Computed values

TaPd2 (space group Immm) (+2.4% biaxial strain in the (001) plane) was studied in HSE (remark: without LO-TO splitting), where its highest phonon wavenumber at q = 0 (without LO–TO splitting) equals 211 cm-1. Within SevenNet-l3i5 (machine-learned potential), ScNbS4 (space group P2/c) is found to have a lowest Γ-point phonon frequency excluding acoustic modes (imaginary reported as negative) of 41.44 cm-1. Within PBEsol+DMFT, Ni5SbTe2 (space group I4/mmm) is found to have a largest persistent d-electron local moment in the paramagnet of 0.106 Bohr magnetons, a largest equal-time local magnetic moment of any d shell of 0.996 Bohr magnetons and a quasiparticle mass enhancement factor m*/m_b of 1.465. Experimentally, As2Te3 (C2/m) has a highest zone-centre phonon of 200 cm⁻¹ (alpha, monoclinic, powder, 300 K, Raman spectroscopy). monoclinic arsenic tritelluride was studied in HSE06+D3 (remark: without LO-TO splitting), where its highest phonon wavenumber at q = 0 (without LO–TO splitting) equals 214 cm-1. Zn2Si (space group P-3m1) was studied in GGA-PBEsol, where its formation energy per atom equals 0.2 eV per atom. NaBaSb (space group F-43m) was studied in MS2, where its calculated band gap E_g equals 1.7 eV. Within B1WC, gallium antimonate (space group No. 14) is found to have a calculated band gap E_g of 2.8 eV. Within SevenNet-l3i5 (machine-learned potential), MgHe₂TiF₆ (space group No. 225) is found to have an average volume per atom of 12 A^3/atom. Within GGA-PBEsol, HfNb₂O₇ (hafnium niobium oxide) (space group No. 205) (external pressure of 2 GPa) is found to have a low-frequency dielectric constant of 11. Within WC, KErS₂ (potassium erbium sulfide) (space group No. 166) (remark: not the ground state) is found to have a calculated band gap E_g of 0.0 eV. Cu₂TiAs₂ (copper titanium arsenide) (space group No. 164) was studied in r²SCAN (remark: without LO-TO splitting), where its highest phonon wavenumber at q = 0 (without LO–TO splitting) equals 224 cm-1. Cs3RbCu2P2 (space group Pm) was studied in rev-vdW-DF2, where its electron effective mass equals 0.38 m0.